Calculated properties

formula  symmetry  system  experiment  method  remark  static dielectric constant
MgZnO2  R-3m  +0.5% uniaxial strain along [11-20]  -  PBEsol  -  16.5
Mg₂ZnO₃  P3̄m1, trigonal  +3% uniaxial strain along [0001]  -  PBE  -  17.2
LaAsO₄  I4₁/amd, tetragonal  at 4 GPa  -  LDA  -  10.2
KNO3  R3m  -  KNO3 (Pnma): static permittivity = 5 (293 K)  PBE  -  4.9
cubic antiperovskite Na₃OCl  -  +1% biaxial strain in the (111) plane  -  PBEsol  -  17.2
ordered In₀.₅Al₀.₅P  P3m1, trigonal  -  -  PBE  -  11.9
YAlO₃  R3m, rhombohedral  -  YAlO3 (Pnma): static permittivity = 16 (298 K)  PBEsol  -  12.5
cubic AlAs  -  -0.75% biaxial strain in the (001) plane  unstrained AlAs (F-43m): static permittivity = 10.06 (300 K, derived from the measured refractive index)  PBE  -  11.5
HfSiC₂  P6₃mc, hexagonal  +1.6% biaxial strain in the (0001) plane, other dimensions held  -  PBEsol  doubtful  19.0
ordered Sc₀.₅Al₀.₅N  P3m1, trigonal  at 8 GPa  -  PBE  -  11.3
4H-SiC  P63mc  at 12 GPa  SiC (4H, P63mc) at ambient pressure: static permittivity = 9.7 (300 K)  PBEsol  -  10.4
defect chalcopyrite HgGa₂Se₄  I4̄, tetragonal  -1.5% uniaxial strain along [001]  -  PBEsol  doubtful  13.5
Cs₂SiF₆  Fm3̄m, cubic  -  -  PBEsol  -  5.7
ordered Cd₀.₅Zn₀.₅S₀.₇₅Se₀.₂₅  P3m1, trigonal  on the lattice of Mg2Zn2S3Se  -  PBE  doubtful  9.3
ordered AlP₀.₅As₀.₅  R3m, rhombohedral  -  -  PBEsol  -  11.0
K5RbS6  Amm2  -4.5% biaxial strain in the (100) plane, other dimensions held  -  PBE  -  5.3
BeZnS₂  P3m1, trigonal  -1.5% biaxial strain in the (0001) plane  -  PBE  -  8.2
3C-GaP  -  -  static permittivity = 11.1 (zincblende, 300 K)  PBE  -  13.0
ordered In₀.₂Ga₀.₆Al₀.₂P  R3m, rhombohedral  +1.5% biaxial strain in the (0001) plane  -  r2SCAN  -  11.6
wurtzite AlN  -  +3.6% shear strain between [0001] and [1-100]  unstrained AlN (2H, P63mc): static permittivity = 8.5  r²SCAN+D3(BJ)-ATM  -  8.1
wurtzite AlP  P63mc  +3% uniaxial strain along [1-100], other dimensions held  unstrained AlP (zincblende, F-43m): static permittivity = 9.8 (298 K)  PBE  -  10.7
2H delafossite CuAlO₂  -  +2.4% biaxial strain in the (0001) plane, other dimensions held  unstrained CuAlO2 (R-3m): static permittivity = 9.3 (single crystal, in the basal plane, infrared reflectance and fringe fit)  PBEsol  -  9.6
rocksalt LiCl  -  +2.4% biaxial strain in the (110) plane  unstrained LiCl (Fm-3m): static permittivity = 11.1  PBEsol  -  13.8
2H-WSe₂  -  at 2 GPa  WSe2 (P63/mmc) at ambient pressure: static permittivity = 9 (along c)  r²SCAN+D3(BJ)  -  12.5